Highest zone-center phonon (calculated without LO-TO splitting), by material and method

Mn4Nb2O9 (P-3c1): calculated: r2SCAN+U 757 cm⁻¹ | lab: 773 cm⁻¹ (polycrystal, 295 K, Raman)
delafossite AgInO2 (R-3m): calculated: DFT-HSE06 616.2 cm⁻¹; DFT (LDA) 625.6 cm⁻¹; DFT-PBE 569.9 cm⁻¹ | lab: 614 cm⁻¹ (3-layer polytype, powder, Raman)
ilmenite-type LiNbO3 (R-3): calculated: DFT-HSE06 810 cm⁻¹; DFT-r2SCAN 789.8 cm⁻¹; DFT-PBEsol 773.8 cm⁻¹ | lab: 738 cm⁻¹ (powder, Raman scattering)
Ba3Rh(CN)3 (P63/m): calculated: DFT-r2SCAN 1781 cm⁻¹ | lab: 1728 cm⁻¹ (powder, Raman spectroscopy)
Cs3Sb2Cl9 (Pnma): calculated: r2SCAN+rVV10 305 cm⁻¹ | lab: 315 cm⁻¹ (orthorhombic beta phase, single crystal, 300 K, Raman spectroscopy)
hexagonal LaCl3 (P63/m): calculated: PET-OMAD-S (machine-learned potential) 210.9 cm⁻¹; DFT-PBE 240.4 cm⁻¹; DFT-PBEsol 251.6 cm⁻¹ | lab: 217 cm⁻¹ (Raman scattering)
hexagonal Li2O2 (P63/mmc): calculated: DFT (LDA) 848.4 cm⁻¹; PBE0 909 cm⁻¹; DFT-r2SCAN 835 cm⁻¹ | lab: 790 cm⁻¹ (powder, Raman); 788 cm⁻¹ (powder, Raman)
scheelite SrWO4 (I41/a): calculated: DFT-PBE 899 cm⁻¹; DFT (LDA) 927 cm⁻¹; DFT-HSE06 955 cm⁻¹ | lab: 921 cm⁻¹ (room-temperature Raman scattering)
Gd3Ga5O12 garnet: calculated: DFT-r2SCAN 734 cm⁻¹ | lab: 740.4 cm⁻¹ (295 K, Raman)
cubic BaF2 (Fm-3m): calculated: DFT-r2SCAN 243 cm⁻¹; PBE0 237 cm⁻¹; DFT (LDA) 256 cm⁻¹ | lab: 240.9 cm⁻¹ (fluorite, single crystal, 300 K, Raman spectroscopy)
Ba3Co(CN)3 (P63/m): calculated: DFT-r2SCAN 1755 cm⁻¹ | lab: 1696 cm⁻¹ (Raman)
YTaO4 (P2/c): calculated: DFT (LDA) 815.3 cm⁻¹ | lab: 818 cm⁻¹ (M' (modified monoclinic), powder, Raman-active modes only, Raman spectroscopy)
brownmillerite Sr2Fe2O5 (Ima2): calculated: r2SCAN+U+rVV10 699 cm⁻¹; r2SCAN+U 695 cm⁻¹ | lab: 660 cm⁻¹ (Raman)
spinel CdCr2O4 (Fd-3m): calculated: DFT-r2SCAN 691 cm⁻¹; PBE0 706 cm⁻¹; DFT (LDA) 682 cm⁻¹ | lab: 647 cm⁻¹ (cubic spinel, single crystal, 290 K, Raman scattering)
MgWO4 (P2/c): calculated: DFT-r2SCAN 919 cm⁻¹ | lab: 917 cm⁻¹ (Raman spectroscopy)
BaY2NiO5 (Immm): calculated: r2SCAN+U 769 cm⁻¹ | lab: 759 cm⁻¹ (295 K, infrared reflectivity)